Computed values

- HfSi2O6 (space group C222, orthorhombic), P = 12 GPa: DFT-PBE length of lattice vector a 5.060 Å, cell parameter along the b axis 9.148 Å, lattice parameter c 5.874 Å, ρ 4.039 g cm⁻³, mean nearest-neighbour (NN) spacing 1.629 Å, mean distance between the hafnium site and the 4 closest atoms 1.914 Å
- LiSbS2 (space group C2/c, monoclinic), +0.8% uniaxial strain parallel to [010]: DFT-PBEsol length of lattice vector a 7.583 Å, cell parameter along the b axis 7.668 Å, lattice parameter c 6.642 Å, ρ 4.033 g cm⁻³, mean nearest-neighbour (NN) spacing 2.595 Å, strain averaged over the two transverse directions -0.127 %; vs observed: LiSbS2 (C2/c): a = 8.021, b = 7.924, c = 6.699 Å (293 K, powder X-ray diffraction, on the paper's own axes)
- Ca2InNiO5 (space group Ima2): PBE+U length of lattice vector a 15.62 Å, cell parameter along the b axis 5.705 Å, lattice parameter c 5.278 Å
- Sr2SnZrO6 (space group P4/mmm), at 9 GPa: DFT-PBEsol length of lattice vector a 5.675 Å, lattice parameter c 4.039 Å, ρ 6.143 g cm⁻³, mean nearest-neighbour (NN) spacing 2.170 Å, distance from oxygen to the closest atom in its first coordination shell 1.994 Å, first-shell O bond distance (max.) 2.020 Å
- thallium bismuth selenide TlBiSe2 (space group R-3m, rhombohedral), under biaxial strain of -1% in the (0001) plane: DFT-PBEsol length of lattice vector a 4.195 Å, lattice parameter c 22.33 Å, ρ 8.362 g cm⁻³, mean nearest-neighbour (NN) spacing 2.999 Å, distance from selenium to the closest atom in its first coordination shell 2.940 Å, first-shell Se bond distance (max.) 3.176 Å; vs observed: unstrained TlBiSe2 (R-3m): a = 4.25 Å (X-ray diffraction)
- rhenium nitride Re3N (space group P-6m2, hexagonal): DFT-PBEsol length of lattice vector a 2.807 Å, lattice parameter c 7.108 Å, ρ 19.60 g cm⁻³, mean nearest-neighbour (NN) spacing 2.284 Å, distance from nitrogen to the closest atom in its first coordination shell 2.150 Å, first-shell N bond distance (max.) 2.150 Å; vs observed: a = 2.811, c = 7.154 Å
- GeSi3 (space group Pmm2, orthorhombic), P = 1 GPa: DFT-PBEsol length of lattice vector a 3.877 Å, cell parameter along the b axis 11.63 Å, lattice parameter c 5.466 Å, ρ 3.171 g cm⁻³, mean nearest-neighbour (NN) spacing 2.358 Å, distance from silicon to the closest atom in its first coordination shell 2.343 Å
- tungsten molybdenum iridium oxide WMoIrO9 (space group P4mm, tetragonal), P = 3 GPa: DFT-PBEsol length of lattice vector a 3.756 Å, lattice parameter c 11.26 Å, ρ 6.438 g cm⁻³, mean nearest-neighbour (NN) spacing 1.874 Å, distance from oxygen to the closest atom in its first coordination shell 1.865 Å, first-shell O bond distance (max.) 1.895 Å
- cesium manganese sulfide Cs2MnS2 (space group Ibam, orthorhombic), +1% uniaxial strain parallel to [001]: DFT-PBE length of lattice vector a 7.414 Å, cell parameter along the b axis 13.97 Å, lattice parameter c 6.591 Å, ρ 3.745 g cm⁻³, mean nearest-neighbour (NN) spacing 2.908 Å, distance from sulfur to the closest atom in its first coordination shell 2.458 Å; vs observed: Cs2MnS2 (Ibam): a = 7.589, b = 13.781, c = 6.414 Å (diffraction, on the paper's own axes)
- hexagonal Li3P (space group P63/mmc), +0.5% biaxial strain in the (11-20) plane: DFT-PBE length of lattice vector a 4.260 Å, lattice parameter c 7.621 Å, ρ 1.441 g cm⁻³, mean nearest-neighbour (NN) spacing 2.492 Å, distance from lithium to the closest atom in its first coordination shell 2.453 Å, first-shell Li bond distance (max.) 2.776 Å; vs observed: unstrained Li3P (Na3As type, P63/mmc): density = 1.43 g/cm³ (298 K); unstrained Li3P (hP8, P63/mmc): a = 4.27 Å
- palladium nickel silicide PdNiSi (space group P-62m, hexagonal): DFT-PBE length of lattice vector a 6.156 Å, lattice parameter c 3.502 Å, ρ 8.374 g cm⁻³, mean nearest-neighbour (NN) spacing 2.380 Å, distance from silicon to the closest atom in its first coordination shell 2.336 Å, first-shell Si bond distance (max.) 2.569 Å
- sodium molybdenum oxide NaMoO3 (space group R-3c, rhombohedral), under biaxial strain of -0.5% in the (0001) plane: DFT-PBEsol length of lattice vector a 5.414 Å, lattice parameter c 13.40 Å, ρ 4.888 g cm⁻³, mean nearest-neighbour (NN) spacing 2.048 Å, distance from molybdenum to the closest atom in its first coordination shell 1.930 Å, first-shell Mo bond distance (max.) 1.930 Å
- GaAl3B2As6 (space group Cm): DFT-PBE length of lattice vector a 14.36 Å, cell parameter along the b axis 3.794 Å, lattice parameter c 9.173 Å, ρ 4.280 g cm⁻³, mean nearest-neighbour (NN) spacing 2.259 Å, β (conventional cell) 105.1 deg
- intermetallic WMoIrAg (space group Pmm2, orthorhombic), -0.8% uniaxial strain parallel to [100]: DFT (LDA) length of lattice vector a 2.716 Å, cell parameter along the b axis 4.453 Å, lattice parameter c 4.902 Å, ρ 16.24 g cm⁻³, mean nearest-neighbour (NN) spacing 2.716 Å, distance from molybdenum to the closest atom in its first coordination shell 2.716 Å
- lanthanum scandium oxide LaScO3 (space group R-3c, rhombohedral), P = 3 GPa: DFT-PBEsol length of lattice vector a 5.713 Å, lattice parameter c 13.63 Å, ρ 5.996 g cm⁻³, mean nearest-neighbour (NN) spacing 2.122 Å, mean distance between the scandium site and the 6 closest atoms 2.069 Å; vs observed: LaScO3 (perovskite, Pnma) at ambient pressure: density = 5.786 g/cm³ (from unit-cell volume)
- intermetallic WMoAl10 (space group P312, trigonal), P = 16 GPa: DFT-r2SCAN length of lattice vector a 4.706 Å, lattice parameter c 8.575 Å, ρ 5.550 g cm⁻³, mean nearest-neighbour (NN) spacing 2.654 Å, distance from tungsten to the closest atom in its first coordination shell 2.657 Å, first-shell W bond distance (max.) 2.717 Å